## LiGaGe-type lithium zinc antimonide, at 6 GPa
PBE+D3 results
volume: 18.5 Å³/atom

## orthorhombic CdSSe4 (No. 31), +1.6% uniaxial deformation along [100], cell otherwise fixed
LDA results
computed smallest direct gap: 0.556 eV

## monoclinic Zr2TiPdSi4 (No. 6), +4.5% uniaxial deformation along [001]
optB86b-vdW results
computed band gap: 0.00 eV

## cubic ZrCd3 (No. 221)
r2SCAN+rVV10 results
density of states within about 0.2 eV of the Fermi level: 0.755 states/eV per atom
mean Fermi velocity: 4.174 10⁵ m/s
shear modulus (Hill average): 35.06 GPa
Young's modulus (Hill average): 93.18 GPa
elastic constant C11: 111.8 GPa
elastic constant C12: 80.38 GPa

## monoclinic InGa4AlAs6 (No. 8)
PET-OMat-S (machine-learned potential) results
remark: without LO-TO splitting
top optical phonon: 334 cm-1

## trigonal MgZn2O3 (No. 156), +1.5% (0001) biaxial strain
HSE06@PBE results
computed band gap: 3.00 eV
experiment: MgZn2O3 (alloy, P63mc): band gap = 3.99 eV (film, optical transmission)

## hexagonal VReIr6 (No. 187)
PBE results
volume: 14.3 Å³/atom

## WTeSe, isolated sheet
rev-vdW-DF2 results
ionization energy: 4.87 eV